Calculated properties

At the PBE+D3(BJ) level, tetragonal Bi₂Pd shows a lowest zone-centre optic mode frequency (negative when imaginary) of 43.88 cm-1.
According to rev-vdW-DF2, SnCd₃Se₂Te₂ in P4mm, no. 99 (+3% equibiaxial strain in (001)) has a D(E) averaged from about 0.2 eV below to about 0.2 eV above EF of 0.235 states/eV per atom, an energy relative to the unstrained structure of 14.71 meV atom⁻¹ and a mean in-plane stress (negative in compression) of 2.866 GPa.
At the PET-OMAD-S (machine-learned potential) level, TaP in P-6m2 (on the lattice of MoP) shows a K0 of 299 GPa. Measurements on unstrained TaP (I41md) find a bulk modulus of 225 GPa (synchrotron XRD in a diamond anvil cell).
At the PBE+D3(BJ) level, BiInTa₂Se₈ in P2, no. 3 (2 GPa) shows a volume per atom of 23.6 A^3/atom.
At the PET-OMAD-S (machine-learned potential) level, In₄BP₅ in Cm, no. 8 (+2% equibiaxial strain in (001)) shows an energy relative to the unstrained structure of 6.671 meV atom⁻¹ and a mean in-plane stress (negative in compression) of 2.366 GPa.
According to r²SCAN+rVV10, AlB₃N₂P₂ in P3m1, no. 156 has a theoretical energy gap of 0.00 eV.
According to r²SCAN, CaFeCoBi2 in I-4m2 has a theoretical energy gap of 0.00 eV.
At the MACE-MPA-0 (machine-learned potential) level, Ir₂Cu in I4/mmm, no. 139 shows a second-order elastic constant C44 of 127.7 GPa, a Poisson's ratio νH in the Hill approximation of 0.294, a vL (polycrystal) of 4.723 km s⁻¹, a transverse acoustic velocity vT in polycrystalline form of 2.550 km s⁻¹ and a θD from elastic constants of 353.4 K.